Calculated properties

HfZn2O4 in No. 12 by r2SCAN meta-GGA -> cell parameter a 11.03 angstrom, lattice constant b 3.248 angstrom, unit cell dimension c 5.209 angstrom, theoretical density 6.961 g/cc, average nearest-neighbor distance 1.942 angstrom, angle between the a and c axes of the conventional cell 107.4 deg
Cd2SnO4 in Pbam by HSE06 hybrid DFT -> cell parameter a 5.568 angstrom, lattice constant b 9.970 angstrom, unit cell dimension c 3.194 angstrom, theoretical density 7.633 g/cc, average nearest-neighbor distance 2.123 angstrom, minimum distance from Cd to its nearest neighbors 2.259 angstrom [experiment: a = 5.546, b = 9.888, c = 3.193 Å (diffraction, on the paper's own axes)]
W3MoS5Se3 in P3m1, +0.8% uniaxial strain along [11-20] by r²SCAN+D3(BJ) -> cell parameter a 3.218 angstrom, unit cell dimension c 25.27 angstrom, theoretical density 7.620 g/cc, average nearest-neighbor distance 2.434 angstrom, minimum distance from Mo to its nearest neighbors 2.409 angstrom, distance from Mo to its farthest first-shell neighbor 2.417 angstrom
1T-SiTe2, +1.2% biaxial strain in the (0001) plane by r²SCAN+rVV10 -> cell parameter a 3.830 angstrom, unit cell dimension c 6.702 angstrom, theoretical density 5.525 g/cc, average nearest-neighbor distance 2.728 angstrom, minimum distance from Si to its nearest neighbors 2.728 angstrom, distance from Si to its farthest first-shell neighbor 2.728 angstrom [experiment: unstrained SiTe2 (CdI2 type, P-3m1): density = 4.39 g/cm³ (pycnometry)]
SnSi6C in No. 156, at 10 GPa by DFT (PBEsol) -> cell parameter a 3.572 angstrom, unit cell dimension c 12.46 angstrom, theoretical density 3.607 g/cc, average nearest-neighbor distance 2.197 angstrom, minimum distance from C to its nearest neighbors 2.109 angstrom, distance from C to its farthest first-shell neighbor 2.153 angstrom
Fe3Co2Pd in P2/m by DFT (PBEsol) (remark: doubtful) -> cell parameter a 3.861 angstrom, lattice constant b 3.195 angstrom, unit cell dimension c 6.048 angstrom
wurtz-stannite ZnAg2SiS4 by r2SCAN meta-GGA -> cell parameter a 7.322 angstrom, lattice constant b 7.044 angstrom, unit cell dimension c 6.443 angstrom, theoretical density 4.371 g/cc, average nearest-neighbor distance 2.254 angstrom, minimum distance from S to its nearest neighbors 2.122 angstrom [experiment: ZnAg2SiS4 (monoclinic, Pc): density = 4.366 g/cm³ (calculated from X-ray cell)]
ordered Cd0.25Zn0.75Se in No. 115 by r2SCAN meta-GGA -> cell parameter a 4.073 angstrom, unit cell dimension c 11.65 angstrom, theoretical density 5.367 g/cc, average nearest-neighbor distance 2.483 angstrom
TiHf2S2Se4 in No. 164 by r²SCAN+D3(BJ) -> cell parameter a 3.647 angstrom, unit cell dimension c 18.05 angstrom, theoretical density 6.269 g/cc, average nearest-neighbor distance 2.589 angstrom
B7NP6 in No. 119, -3.6% uniaxial strain along [001] by HSE06 hybrid DFT -> cell parameter a 3.141 angstrom, unit cell dimension c 29.65 angstrom, theoretical density 3.129 g/cc, average nearest-neighbor distance 1.884 angstrom, minimum distance from P to its nearest neighbors 1.914 angstrom, distance from P to its farthest first-shell neighbor 1.921 angstrom
IrN2 in P21/c, +2.4% biaxial strain in the (010) plane by HSE06 hybrid DFT -> cell parameter a 4.917 angstrom, lattice constant b 4.841 angstrom, unit cell dimension c 4.959 angstrom, theoretical density 13.03 g/cc, average nearest-neighbor distance 1.626 angstrom, minimum distance from N to its nearest neighbors 1.424 angstrom
PdZr2Sb3 in No. 115 by r2SCAN meta-GGA -> cell parameter a 3.955 angstrom, unit cell dimension c 8.649 angstrom, theoretical density 8.031 g/cc, average nearest-neighbor distance 2.914 angstrom
M'-TaLuO4, -1.2% biaxial strain in the (100) plane by r2SCAN meta-GGA -> cell parameter a 5.090 angstrom, lattice constant b 5.361 angstrom, unit cell dimension c 5.170 angstrom, theoretical density 9.938 g/cc, average nearest-neighbor distance 1.962 angstrom, minimum distance from Ta to its nearest neighbors 1.867 angstrom [experiment: TaLuO4 (M'-type fergusonite, P2/a, P2/c): a = 5.237, b = 5.424, c = 5.058 Å (ceramic, P2/a setting, powder XRD, on the paper's own axes); unstrained TaLuO4 (phase not stated): density = 9.75 g/cm³]
Si2CSn in No. 42, -3% biaxial strain in the (010) plane by r2SCAN meta-GGA -> cell parameter a 3.567 angstrom, lattice constant b 9.121 angstrom, unit cell dimension c 8.797 angstrom, theoretical density 4.337 g/cc, average nearest-neighbor distance 1.973 angstrom, minimum distance from Sn to its nearest neighbors 2.171 angstrom
ZnTe in No. 181, -2.4% biaxial strain in the (11-20) plane by HSE06 hybrid DFT -> cell parameter a 4.258 angstrom, unit cell dimension c 9.496 angstrom, theoretical density 6.313 g/cc, average nearest-neighbor distance 2.662 angstrom, minimum distance from Te to its nearest neighbors 2.658 angstrom, distance from Te to its farthest first-shell neighbor 2.692 angstrom [experiment: unstrained ZnTe (F-43m): density = 5.51 g/cm³ (300 K)]
Cs2La2SSe3 in P3m1, +0.75% biaxial strain in the (0001) plane by r2SCAN meta-GGA -> cell parameter a 4.476 angstrom, unit cell dimension c 16.51 angstrom, theoretical density 4.710 g/cc, average nearest-neighbor distance 3.167 angstrom, minimum distance from La to its nearest neighbors 2.958 angstrom, distance from La to its farthest first-shell neighbor 3.050 angstrom